Computed values

La<sub>3</sub>Ga<sub>2</sub>Al<sub>9</sub> (#71) by r2SCAN meta-GGA => atomic volume 21.0 Å^3/atom
CuBe<sub>2</sub>GaS<sub>4</sub> (#121) by r2SCAN meta-GGA => atomic volume 16.4 Å^3/atom
brenkite (Ca<sub>2</sub>(CO<sub>3</sub>)F<sub>2</sub>) by r2SCAN+rVV10 => atomic volume 11.5 Å^3/atom [measured: volume = 11.82 Å³/atom (diffraction)]
B<sub>2</sub>AsP (#122) by r2SCAN+rVV10 => atomic volume 12.6 Å^3/atom
HfTaSe4 (C2/m) by r2SCAN+rVV10 => atomic volume 23.5 Å^3/atom
AuZnAl (#70) by r2SCAN meta-GGA => atomic volume 18.1 Å^3/atom
Rh2ZnSi (Fm-3m) by r2SCAN meta-GGA => atomic volume 12.8 Å^3/atom
La2HgO4 (Pnma) by r2SCAN meta-GGA => atomic volume 18.4 Å^3/atom
ScSe<sub>3</sub> (#63) by r2SCAN meta-GGA => atomic volume 21.7 Å^3/atom
Mo<sub>2</sub>C (#60) by r2SCAN+rVV10 => atomic volume 12.3 Å^3/atom
Ti<sub>6</sub>Ge<sub>5</sub> (#72) by r2SCAN meta-GGA => atomic volume 15.9 Å^3/atom [measured: volume = 16.00 Å³/atom (diffraction)]
Ti<sub>3</sub>Ge<sub>2</sub> (#127) by r2SCAN meta-GGA => atomic volume 16.0 Å^3/atom